Simulation summary

TiCoZnAl4 (P4/mmm)
functional: r2SCAN meta-GGA
formation energy: -0.4 eV per atom

orthorhombic AgHgSI (I2$_{1}$2$_{1}$2$_{1}$, orthorhombic)
functional: r2SCAN meta-GGA
atomic volume: 31 Å³ per atom
measured: AgHgSI (Pmma): volume = 29.06 Å³/atom (diffraction)

rhombohedral Ac$_{2}$NiPdO$_{6}$ (R$\bar{3}$, rhombohedral)
functional: r²SCAN+rVV10
largest atomic magnetic moment: 1.43 Bohr magnetons
magnetization: 0.00 T
energy of the lowest non-ferromagnetic order relative to the ferromagnetic state: -68 meV per magnetic atom

orthorhombic LiUO$_{3}$ (Cmcm, orthorhombic)
functional: r2SCAN meta-GGA
magnetization M: 0.0 μB per atom

orthorhombic Na$_{3}$Al$_{2}$Bi$_{3}$ (Cmcm, orthorhombic)
functional: r²SCAN+rVV10
atomic volume: 29 Å³ per atom

ScCo2Ge2 (I4/mmm)
functional: r2SCAN meta-GGA
compression modulus: 151 GPa

monoclinic BaSeO$_{3}$ (P2$_{1}$/m, monoclinic)
functional: GGA-PBE
atomic volume: 18 Å³ per atom

monoclinic Li$_{4}$CaZnFe$_{4}$O$_{10}$ (Cm, monoclinic)
functional: r2SCAN meta-GGA
magnetization M: 0.0 μB per atom

trigonal Ca$_{2}$Pr$_{7}$Cu$_{2}$Bi$_{9}$ (P$\bar{3}$, trigonal)
functional: GGA-PBE
formation energy: -0.8 eV per atom

trigonal LiLuTe$_{2}$ (P$\bar{3}$m1, trigonal)
functional: r²SCAN+rVV10
formation energy: -1.5 eV per atom

tetragonal SrMnN (P4/nmm, tetragonal)
functional: r2SCAN meta-GGA
largest atomic magnetic moment: 3.27 Bohr magnetons
magnetization: 0.00 T
magnitude of the spin polarisation P at the Fermi energy: 0.0 %
energy of the lowest non-ferromagnetic order relative to the ferromagnetic state: -595 meV per magnetic atom

AgCuIn2Se4 (I-4)
functional: r²SCAN+rVV10
formation energy: -0.5 eV per atom

cubic V$_{6}$IrSb (Pm$\bar{3}$, cubic)
functional: r2SCAN meta-GGA
shear modulus G: 95 GPa
elastic modulus: 249 GPa

rhombohedral ordered Mg$_{2.5}$Cd$_{0.5}$Bi$_{2}$ (R3m, rhombohedral)
functional: r2SCAN meta-GGA
calculated density: 6.12 g/cm^3
cohesive energy of the solid: 2.12 eV per atom
DOS(E$_{F}$): 0.091 per eV per atom

TiMo2C2 (R-3m)
functional: GGA-PBEsol
atomic volume: 11 Å³ per atom

rhombohedral NaGd$_{3}$F$_{10}$ (R3m, rhombohedral)
functional: GGA-PBE
calculated density: 6.00 g/cm^3
E$_{compound}$ − E$_{competing}$ phases: 45 meV atom⁻¹
cohesive energy of the solid: 5.52 eV per atom

orthorhombic Pt$_{2}$SeCl$_{2}$ (Imm2, orthorhombic)
functional: r²SCAN+rVV10
atomic volume: 22 Å³ per atom

SnMo6S8 (P-1), no spin
functional: r2SCAN meta-GGA
calculated density: 5.56 g/cm^3
cohesive energy of the solid: 4.80 eV per atom
DOS(E$_{F}$): 0.435 per eV per atom

tetragonal AgAuS$_{2}$ (P4$_{2}$/mmc, tetragonal)
functional: HSE06 hybrid DFT
atomic volume: 22 Å³ per atom

hexagonal K$_{2}$BaP$_{6}$ (P6/mmm, hexagonal)
functional: HSE06 hybrid DFT
calculated electronic band gap: 1.4 eV

monoclinic EuTiO$_{3}$(OH) (C2/m, monoclinic)
functional: r2SCAN meta-GGA
remark: the magnetic order is undecided
magnetization M: 0.9 μB per atom

rhombohedral Al$_{3}$CrO$_{6}$ (R3, rhombohedral), gap: HSE06, wavelength: 589, thickness: 500
functional: an independent-particle absorption spectrum (r²SCAN+U, shifted to HSE06's gap)
calculated absorption onset relative to the band gap: 0.08 eV
polarization anisotropy of the absorption onset: 0.09 eV
abs. coeff. (589 nm): 0.00 per μm
maximum theoretical power conversion efficiency (PCE) of a solar absorber layer 500 nm thick: 0.0 %
real refractive index (589 nm): 1.85
refractive-index anisotropy at 589 nm: 0.011

tetragonal CoBe$_{3}$ (I4/mmm, tetragonal)
functional: r2SCAN meta-GGA
shear modulus G: 108.2 GPa
elastic modulus: 266 GPa

Li4Cr3VO8 (C2/m)
functional: r²SCAN+U
magnetization M: 0.1 μB per atom

monoclinic CoFeF$_{6}$ (P2$_{1}$/c, monoclinic)
functional: r2SCAN meta-GGA
magnetization M: 0.0 μB per atom

C40 NbSi2 (P6222)
functional: r2SCAN meta-GGA
formation energy: -0.5 eV per atom
measured: formation enthalpy = -138 kJ/mol (298 K)

TlSe-type TlInTe2 (I4/mcm)
functional: GGA-PBEsol
formation energy: -0.3 eV per atom

tetragonal Li$_{7}$AsSe$_{2}$ (I4/mmm, tetragonal)
functional: evGW0
calculated electronic band gap: 2.7 eV

Gd2MnAu2 (Immm)
functional: r2SCAN meta-GGA
largest atomic magnetic moment: 7.30 Bohr magnetons
magnetization: 1.15 T
magnitude of the spin polarisation P at the Fermi energy: 49 %
energy of the lowest non-ferromagnetic order relative to the ferromagnetic state: -93 meV per magnetic atom

elpasolite Rb$_{2}$NaLuF$_{6}$
functional: HSE06 hybrid DFT
calculated electronic band gap: 8.7 eV

monoclinic Yb$_{2}$O$_{3}$
functional: r²SCAN+rVV10
atomic volume: 13 Å³ per atom
measured: Yb2O3 (Ia-3): volume = 14.18 Å³/atom (diffraction)

orthorhombic Ag$_{2}$GeTe$_{3}$ (Imm2, orthorhombic)
functional: r²SCAN+rVV10
magnetization M: 0.0 μB per atom